[DFT (r2SCAN)] V2CAl (R-3m, no. 166): formation energy = -0.5 eV per atom; vs expt.: V2CAl (P63/mmc): formation enthalpy -188 kJ/mol (give or take 0.037, at 298 K, from a reaction's equilibrium temperature)
[DFT (r2SCAN)] BaB2HfO6 (R-3c) (remark: without LO-TO splitting): highest zone-center phonon = 1263 cm⁻¹
[DFT (r2SCAN)] cristobalite-type aluminum orthophosphate (I-4, no. 82), +1.5% uniaxial strain along [100]: lowest optical phonon at the zone centre (negative if imaginary) = 112.8 cm⁻¹
[DFT (r2SCAN)] Rh2AlB2 (rhodium aluminum boride) (I4/mmm, no. 139): formation energy = -0.5 eV per atom
[PBEsol+SOC] zinc-blende aluminium arsenide: calculated band gap = 1.2 eV; vs expt.: band gap 2.15 eV (zincblende, 298 K)
[DFT (r2SCAN)] Ag3Tl2BiO6 (silver thallium bismuth oxide) (C2/m, no. 12): formation energy = -0.6 eV per atom
[DFT (r2SCAN)] α-tungsten diphosphide, +1.5% uniaxial strain along [100] (remark: without LO-TO splitting): highest zone-center phonon = 466 cm⁻¹; vs expt.: unstrained WP2 (C2/m): highest zone-centre phonon 508 cm⁻¹ (single crystal, Raman scattering)
[v2-sregTM] ordered Sn0.5Ge0.25Si0.25 (C2, no. 5) (remark: doubtful: the gap is so narrow that the bands may be crossed or inverted): calculated band gap = 0.1 eV
[PET-OMat-S (machine-learned potential)] In2S2Te (Cc): formation energy = -0.5 eV per atom
[mBEEF] Ba3HfTiSnO9 (P3m1): volume = 14 Å³ per atom
[DFT (r2SCAN)] ScTiNi4Al2 intermetallic (P4/mmm, no. 123), on the lattice of ScTiCu4Al2: mean distance to the nearest neighbour = 2.595 Å, mean distance from the Ni site to its 14 nearest neighbours = 2.802 Å
[DFT (PBEsol)] SbSO (I4/mmm, no. 139) (remark: without LO-TO splitting): highest zone-center phonon = 509 cm⁻¹